DFT results

Crystal	Symmetry	Case	Method	Remark	Result	measured
LiCoF4	I4_1/amd, No. 141	-	PBE+U	-	net spin moment 0.7 μB per atom	-
SnSi4Ge5	R3m	+1% biaxial strain in the (0001) plane	PBEsol	-	a 4.030 angstrom; unit-cell edge length c 48.87 angstrom; crystallographic density D_x 4.306 g/cm3; average nearest-neighbor distance 2.419 angstrom; smallest first-neighbour distance of silicon 2.381 angstrom; distance from silicon to the furthest atom in its first coordination sphere 2.447 angstrom	-
InAuO	Cmme, No. 67	-	PBE	-	crystallographic density D_x 8.401 g/cm3; average nearest-neighbor distance 2.157 angstrom; a 6.420 angstrom; unit-cell parameter b 8.471 angstrom; unit-cell edge length c 4.765 angstrom; Au-site bond length averaged over the 2 nearest neighbours 2.034 angstrom	-
KNbS3	R3m, No. 160	-	MACE-MPA-0 (machine-learned potential)	-	frequency of the lowest Γ-point optical mode (negative values denote imaginary frequencies) 72.04 cm-1	-
MgTiO3	R3m, No. 160	-	PET-OMat-S (machine-learned potential)	-	average volume per atom 12 Å^3/atom	MgTiO3 (R-3): volume = 10.26 Å³/atom (diffraction)
NiCuAl	F-43m	-	PBEsol	-	crystallographic density D_x 5.972 g/cm3; average nearest-neighbor distance 2.380 angstrom; a 5.495 angstrom; Ni-site bond length averaged over the 4 nearest neighbours 2.380 angstrom	-
FeCo9	P-6m2	+1.5% uniaxial strain along [1-100]	MEAM (force field)	-	average volume per atom 11 Å^3/atom	-
CuAu-ordered Ga2PAs	P-4m2	-	GFN1-xTB (tight binding)	-	average volume per atom 23 Å^3/atom	-
LaFe4P12	Im-3, No. 204	-	LDA	doubtful	average DOS within approximately ±0.4 eV of the Fermi level 0.281 states/eV per atom	-
CdMnHf2O6	Pmc21	-	PBE+U	-	maximum local spin moment 4.620 μB	-
Ni3Al5	P4/mmm	-	PBEsol	-	a 3.838 angstrom; unit-cell edge length c 6.910 angstrom; crystallographic density D_x 5.072 g/cm3; average nearest-neighbor distance 2.533 angstrom; smallest first-neighbour distance of aluminum 2.482 angstrom; distance from aluminum to the furthest atom in its first coordination sphere 2.714 angstrom	-
Zn2SeTe	R3m	-	r²SCAN	-	average volume per atom 25 Å^3/atom	-
SnGeSi2O8	Pm, No. 6	(010) in-plane biaxial strain of +2%	PBE	-	a 4.504 angstrom; unit-cell parameter b 2.860 angstrom; unit-cell edge length c 9.165 angstrom; crystallographic density D_x 5.282 g/cm3; average nearest-neighbor distance 1.876 angstrom; smallest first-neighbour distance of oxygen 1.824 angstrom	-
LaTi3Si4	Pm, No. 6	-	revPBE	-	calculated bandgap 0.0 eV	-
BiNbO4	Cmmm, No. 65	-	PET-OMAD-S (machine-learned potential)	without LO-TO splitting	highest optical phonon frequency at Γ 724 cm-1	BiNbO4 (Pnna): highest zone-centre phonon = 894 cm⁻¹ (powder, Raman scattering at room temperature)
ordered W0.5Mo0.5Te2	P-6m2, No. 187	uniaxial strain ε = +1.6% along [1-100]	r2SCAN+rVV10	-	average volume per atom 26 Å^3/atom	-
LaYGa2O6	P4/mmm, No. 123	in the LaYAl2O6 lattice	SevenNet-0 (machine-learned potential)	-	bulk modulus K 266 GPa	-
GeH2	P4_32_12, No. 96	sheared by +1.12% between the [100] and [001] axes	HSE06@PBE	-	calculated bandgap 1.6 eV	-
SrSe	Fm-3m, No. 225	in the CaSe lattice	PBE0@PBE	-	calculated min. direct gap 3.992 eV	unstrained SrSe (NaCl structure, Fm-3m): smallest direct gap = 4.47 eV (2 K, at X)
Rb3Cr2F9	P63/mmc	-	PBE+U	-	enthalpy of formation -3.1 eV/atom	-
CdMnTe2	P4/mmm, No. 123	-	LDA	not the ground state	bulk modulus K 62 GPa	Cd0.5Mn0.5Te (alloy, zincblende, F-43m): bulk modulus = 40 GPa (ultrasonic)
Ba3SrZr2O8	Amm2	-	r²SCAN	-	average volume per atom 17 Å^3/atom	-
LuS	P6_3/mmc, No. 194	-	PET-MAD-S 1.6 (machine-learned potential)	-	total energy with respect to the NaCl-type structure 154.7 meV atom⁻¹	-
MgCdAl4O8	F-43m, No. 216	-	PBEsol	-	effective mass of electrons 0.34 m₀	-